Within HISS, tetragonal NbPtAl<sub>2</sub> (space group P4/mmm, No. 123) (-0.75% [001] uniaxial strain) is found to have a frequency of the lowest Γ-point optical mode (negative values denote imaginary frequencies) of 102.1 cm^-1.
Within DFT-r2SCAN, tetragonal CaPtSiGe<sub>2</sub> (space group I4mm, No. 107) (+2.4% equibiaxial strain in (110)) is found to have a lattice constant a of 4.376 Å, a c lattice constant of 10.15 Å, a mass density of 6.987 g/cm³, an average nearest-neighbour interatomic distance of 2.584 Å, a shortest center-to-vertex distance in the Pt coordination polyhedron of 2.346 Å and a longest center-to-vertex distance in the Pt coordination polyhedron of 2.526 Å.
rhombohedral ordered Zr<sub>0.25</sub>Ti<sub>0.75</sub>S<sub>2</sub> (space group R-3m, No. 166) (under 1.5 GPa) was studied in DFT (LDA) (remark: without LO-TO splitting), where its highest Γ-point phonon frequency equals 385 cm^-1.
Within DFT-HSE06, trigonal BaSrAg<sub>2</sub>As<sub>2</sub> (space group P-3m1, No. 164) (fixed BaSrAg<sub>2</sub>P<sub>2</sub> cell) is found to have a calculated bandgap energy of 0.51 eV.
Within SevenNet-0 (machine-learned potential), trigonal Hf<sub>2</sub>Ta<sub>3</sub>N<sub>4</sub> (space group P-3m1, No. 164) is found to have a mean atomic volume of 12.2 Å3/atom.
Mg6NbV2Pb3 (space group C2/m) was studied in DFT-HSE06, where its mean density of states in a window of roughly ±0.4 eV centred on E<sub>F</sub> equals 0.224 states/eV per atom, its electron spin polarization in an energy window around E<sub>F</sub> equals -24.45 % and its largest single-site spin moment (m<sub>max</sub>) equals 2.825 μB.
tetragonal CsNaCdS<sub>2</sub> (space group I-4m2, No. 119) was studied in DFT-PBEsol, where its ε<sub>s</sub> equals 11.8.
tetragonal Ga<sub>4</sub>PAs<sub>2</sub>Sb (space group P-42m, No. 111) was studied in GFN1-xTB (tight binding) (remark: without LO-TO splitting), where its highest Γ-point phonon frequency equals 281 cm^-1.
Within PET-OMat-S (machine-learned potential), tetragonal NaZnP (space group P4/nmm, No. 129) is found to have a mean atomic volume of 19.1 Å3/atom.
Within PET-MAD-S 1.6 (machine-learned potential), monoclinic ordered Sn<sub>0.25</sub>Si<sub>0.75</sub> (space group Cm, No. 8) (fixed GeSi<sub>3</sub> cell) (remark: without LO-TO splitting) is found to have a highest Γ-point phonon frequency of 568 cm^-1.
Within DFT-HSE06, monoclinic ordered Hf<sub>0.75</sub>Ti<sub>0.25</sub>O<sub>2</sub> (space group C2/m, No. 12) is found to have a calculated E<sub>g</sub>^dir of 4.192 eV.
CdSiF6 (space group Fm-3m) was studied in r2SCAN+D4 (remark: doubtful), where its orientationally averaged effective hole mass (harmonic average) equals 3.958 mₑ.
CdBe4S2Se3 (space group Imm2) (-1.5% uniaxial strain along [010]) was studied in DFT-PBEsol, where its E<sub>strain</sub> equals 1.498 meV per atom and its longitudinal stress in uniaxial tension (+) or compression (−) equals -1.838 GPa.
triclinic ordered ScTe<sub>0.5</sub>Se<sub>1.5</sub> (space group P1, No. 1) was studied in r2SCAN+SOC, where its mean atomic volume equals 26.2 Å3/atom.
rhombohedral ZnAlAsSe (space group R3m, No. 160) was studied in PBEsol on HSE06 bands + SOC (remark: doubtful), where its one-third of the trace of the electron mobility tensor at room temperature equals 1045 cm² V⁻¹ s⁻¹, its electron mobility in the ab plane at room temperature equals 988.4 cm² V⁻¹ s⁻¹, its μ<sub>e</sub> along c at room temperature equals 1157 cm² V⁻¹ s⁻¹, its μ<sub>n</sub> (∥ strain plane, avg., 300 K) equals 988.4 cm² V⁻¹ s⁻¹, its electron drift mobility at room temperature, perpendicular to the strain plane equals 1157 cm² V⁻¹ s⁻¹ and its isotropically averaged hole mobility (T = 300 K) equals 134.9 cm² V⁻¹ s⁻¹.
Within optB88-vdW, tetragonal CrSi<sub>2</sub> (chromium disilicide) (space group I4/mmm, No. 139) is found to have a ΔH<sub>f</sub> of -0.20 eV/atom. In experiments on CrSi2 (C40, P6222), the formation enthalpy is -24 kcal/mol.
Within DFT-r2SCAN, trigonal ordered Sn<sub>0.25</sub>Ge<sub>1.75</sub>C (space group P3m1, No. 156) (remark: without LO-TO splitting) is found to have a highest Γ-point phonon frequency of 674 cm^-1.
Within SevenNet-0 (machine-learned potential), tetragonal CaCuTeF (space group P4/nmm, No. 129) (+1.5% equibiaxial strain in (001)) is found to have a mean atomic volume of 19.5 Å3/atom.
Ba2ScO3Cl (space group P4/nmm) was studied in DFT-PBEsol, where its frequency of the lowest Γ-point optical mode (negative values denote imaginary frequencies) equals 42.43 cm^-1, its ⟨ε<sub>∞</sub>⟩ equals 4.140, its mean long-wavelength refractive index equals 2.035 and its signed birefringence (n<sub>ε</sub> − n<sub>ω</sub>) equals -0.010.
orthorhombic TiTa<sub>2</sub>W<sub>3</sub> (space group Amm2, No. 38) was studied in DFT-HSE06, where its mean density of states in a window of roughly ±0.2 eV centred on E<sub>F</sub> equals 0.730 states/eV per atom.
orthorhombic LaMnSi<sub>3</sub> (space group Fmm2, No. 42) was studied in DFT (LDA), where its mean density of states in a window of roughly ±0.4 eV centred on E<sub>F</sub> equals 0.633 states/eV per atom.
orthorhombic LaYAuGe (space group Amm2, No. 38) was studied in PET-MAD-S 1.6 (machine-learned potential), where its mean atomic volume equals 26.0 Å3/atom.
trigonal ordered Sn<sub>0.0625</sub>Ge<sub>0.75</sub>Si<sub>0.1875</sub> (space group P3m1, No. 156) (+3% equibiaxial strain in (0001), other strain components zero) was studied in DFT-r2SCAN, where its average nearest-neighbour interatomic distance equals 2.473 Å, its shortest center-to-vertex distance in the Si coordination polyhedron equals 2.412 Å and its longest center-to-vertex distance in the Si coordination polyhedron equals 2.502 Å.
trigonal W<sub>2</sub>Mo<sub>2</sub>S<sub>7</sub>Se (space group P3m1, No. 156) (-0.75% equibiaxial strain in (0001)) was studied in GFN1-xTB (tight binding) (remark: doubtful: it relaxed to a cell whose proportions differ from the given one's by over 8%), where its calculated E<sub>g</sub>^dir equals 0.899 eV.
27R-silicon carbide (space group R3m, No. 160) was studied in DFT-r2SCAN (remark: without LO-TO splitting), where its highest Γ-point phonon frequency equals 963 cm^-1. In experiments on SiC (3C (zinc blende), F-43m), the highest zone-centre phonon is 797.5 cm⁻¹ (292 K, FTIR reflectance).
tI16-B<sub>2</sub>CO (under 2.5 GPa) was studied in DFT-HSE06, where its calculated bandgap energy equals 4.22 eV.
rhombohedral SrRhF<sub>6</sub> (space group R-3, No. 148) was studied in DFT-r2SCAN, where its average nearest-neighbour interatomic distance equals 1.981 Å and its mean distance between the strontium site and the 6 closest atoms equals 2.443 Å.
orthorhombic PbO (lead monoxide) (space group Pnma, No. 62) was studied in DFT-HSE06, where its calculated bandgap energy equals 2.54 eV. As measured, PbO (litharge (α, tetragonal), P4/nmm) has a band gap of 1.9 eV.
Within SCAN+rVV10, In2GaBAs4 (space group Pmm2) (remark: doubtful: it includes the strain energy of another functional's geometry) is found to have a ΔH<sub>f</sub> of -0.08 eV/atom.
Within DFT-r2SCAN, Ba3MgO (space group Pm-3m) is found to have a mean atomic volume of 35.0 Å3/atom.
cubic MnCo<sub>2</sub>Al (space group Fm-3m, No. 225) (+0.8% equibiaxial strain in (001)) was studied in DFT-HSE06 (remark: doubtful), where its mean atomic volume equals 13.5 Å3/atom.
orthorhombic Sr<sub>3</sub>GeO<sub>4</sub> (space group Amm2, No. 38) was studied in GW (G₀W₀@PBE), where its calculated E<sub>g</sub>^dir equals 3.217 eV.